Simulation summary

## TiSiO4 [Cmmm], at 15 GPa
r²SCAN results
V/N: 8.6 Å³/atom

## ordered HgSe0.75S0.25 [P-43m]
TM results
V/N: 28.4 Å³/atom

## SnNbTiC [P-3m1]
PET-OMat-S (machine-learned potential) results
V/N: 15.6 Å³/atom

## PdMn4 [I4/mmm]
PBEsol results
remark: not the ground state
V/N: 11.4 Å³/atom

## AlBP2 [P3m1]
LDA results
V/N: 15.5 Å³/atom

## ScPt6Al [P4/mmm]
r2SCAN+SOC results
V/N: 15.2 Å³/atom

## InTlNa2I4 [P2/m]
PBEsol results
V/N: 36.7 Å³/atom

## SrCO3 (strontium carbonate) [R3m]
MS0 results
V/N: 13.1 Å³/atom
expt.: SrCO3 (Pnma): volume = 12.95 Å³/atom (diffraction)

## InNi4Nd [F-43m]
AM05+U results
V/N: 14.5 Å³/atom

## W3Nb [Immm]
vdW-DF2 results
V/N: 17.5 Å³/atom

## Mo7Ti [P4/mmm], -3% (001) biaxial strain
PBEsol results
V/N: 14.7 Å³/atom

## AlIn3N3As [Pmm2]
vdW-DF3-opt1 results
V/N: 16.9 Å³/atom